{"formula": "CdMg3S3Te", "sg": "P3m1", "case": "+2% biaxial strain in the (0001) plane, other dimensions held", "xc": "HSE06@PBE", "calculated minimum direct band gap [eV]": 1.749}
{"formula": "LiOH (anhydrous lithium hydroxide)", "sg": "P4/nmm", "case": "+1.5% [100] uniaxial strain, lateral dimensions fixed", "xc": "GLLB-SC", "calculated minimum direct band gap [eV]": 8.242}
{"formula": "YCuF2Cl2", "sg": "P4mm", "xc": "r²SCAN+rVV10", "calculated minimum direct band gap [eV]": 2.282}
{"formula": "Ba3HfSn2O9", "sg": "P4/mmm", "xc": "HSE06@PBE", "calculated minimum direct band gap [eV]": 3.448}
{"formula": "ordered Sc0.6In0.4N", "sg": "I4/mmm", "xc": "HSE03", "calculated minimum direct band gap [eV]": 1.494}
{"formula": "2H-molybdenum(IV) telluride", "case": "biaxially strained by +1.5% in the (0001) plane, cell otherwise fixed", "experiment": "unstrained MoTe2 (P63/mmc): smallest direct gap 1.06 eV (spectroscopic ellipsometry)", "xc": "GLLB-SC", "calculated minimum direct band gap [eV]": 1.253}
{"formula": "Sr2ZnN2", "sg": "I4/mmm", "case": "(100) biaxial strain, ε = -1%", "xc": "PBEsol", "calculated minimum direct band gap [eV]": 0.787}
{"formula": "KPd2O3", "sg": "R-3m", "case": "(0001) biaxial strain, ε = -0.5%", "xc": "PBE", "calculated minimum direct band gap [eV]": 0.540}
{"formula": "GeSiO4", "sg": "Cmmm", "xc": "HSE06", "calculated minimum direct band gap [eV]": 4.675}
{"formula": "WMoSe2Te2", "sg": "P-6m2", "xc": "HSEsol", "calculated minimum direct band gap [eV]": 0.867}
{"formula": "InScO3", "sg": "P3m1", "xc": "PBE0", "calculated minimum direct band gap [eV]": 4.372}
{"formula": "LuAlTa2O8", "sg": "P2", "xc": "r²SCAN0", "calculated minimum direct band gap [eV]": 6.644}
{"formula": "ordered In1.5Ga0.5O3", "sg": "R3", "case": "-2.4% [0001] uniaxial strain", "xc": "HSE06@PBE", "calculated minimum direct band gap [eV]": 2.846}
{"formula": "MgZnO2", "sg": "P3m1", "case": "-0.8% biaxial strain in the (0001) plane", "experiment": "MgZnO2 (alloy, P63mc): band gap 4.5 eV (film)", "xc": "PBE", "calculated minimum direct band gap [eV]": 1.414}
{"formula": "K3Sb", "sg": "P63/mmc", "case": "-1% biaxial strain in the (0001) plane", "experiment": "unstrained K3Sb (α, P63/mmc): band gap 1.1 eV", "xc": "HSE06@PBE", "calculated minimum direct band gap [eV]": 1.044}
{"formula": "ScGe2SbS5", "sg": "P3m1", "xc": "HSE06", "calculated minimum direct band gap [eV]": 1.091}
{"formula": "Cd4BeZnSe2Te4", "sg": "P3m1", "xc": "GLLB-SC", "calculated minimum direct band gap [eV]": 1.036}
{"formula": "Cs3TaO8", "sg": "I-42m", "xc": "r2SCAN", "calculated minimum direct band gap [eV]": 3.913}
{"formula": "InGa2Al3N6", "sg": "Cm", "xc": "HSE06@PBE", "calculated minimum direct band gap [eV]": 3.240}
{"formula": "CaTiO3", "sg": "P4mm", "experiment": "CaTiO3 (orthorhombic perovskite, Pnma): smallest direct gap 3.5 eV (Gamma-Gamma, approximate)", "xc": "r2SCAN", "calculated minimum direct band gap [eV]": 3.311}
{"formula": "SnGe3Br8", "sg": "P-6m2", "xc": "r²SCAN+rVV10", "calculated minimum direct band gap [eV]": 2.365}
{"formula": "HfO2 (hafnium dioxide)", "sg": "P4_2/nmc", "case": "strained +1.5% in shear between [100] and [001]", "experiment": "unstrained HfO2 (phase not stated): smallest direct gap 5.9 eV", "xc": "HSE06@PBE", "calculated minimum direct band gap [eV]": 6.557}
{"formula": "ScTlS2", "sg": "P6_3/mmc", "xc": "B3LYP", "calculated minimum direct band gap [eV]": 3.054}
{"formula": "BaSrTi2O6", "sg": "P4/mmm", "case": "+4.5% shear strain between [110] and [001]", "experiment": "BaSrTi2O6 (alloy, Pm-3m): smallest direct gap 3.96 eV (film, optical transmittance)", "xc": "HSE06", "calculated minimum direct band gap [eV]": 3.361}
{"formula": "LuSF", "sg": "R-3m", "xc": "PW91", "calculated minimum direct band gap [eV]": 3.135}
{"formula": "cubic perovskite BiAlO3", "sg": "Pm-3m", "xc": "r2SCAN", "calculated minimum direct band gap [eV]": 2.423}
{"formula": "ordered In0.4Ga0.6P", "sg": "R3m", "experiment": "In0.4Ga0.6P (alloy, F-43m): optical gap 1.85 eV (approximate, 3.5-4 nm film made by ion implantation on GaP(111), optical absorption)", "xc": "PBE", "calculated minimum direct band gap [eV]": 0.836}
{"formula": "YAgOSe", "sg": "R3m", "xc": "PBE", "calculated minimum direct band gap [eV]": 0.407}
{"formula": "ScYAl2O6", "sg": "Imm2", "xc": "GW (G0W0 from PBE)", "calculated minimum direct band gap [eV]": 6.174}
{"formula": "zinc-blende boron monophosphide", "sg": "F-43m", "experiment": "BP (F-43m): smallest direct gap 4.25 eV (film, photo- and electroreflectance)", "xc": "HSE06@PBE", "calculated minimum direct band gap [eV]": 4.321}
{"formula": "LaYO3 (lanthanum yttriate)", "sg": "C2/m", "case": "(001) biaxial strain, ε = -3%", "xc": "mBJ", "calculated minimum direct band gap [eV]": 4.913}
{"formula": "Li2TiWO6", "sg": "R3", "xc": "GW (G0W0 from PBEsol)", "calculated minimum direct band gap [eV]": 4.683}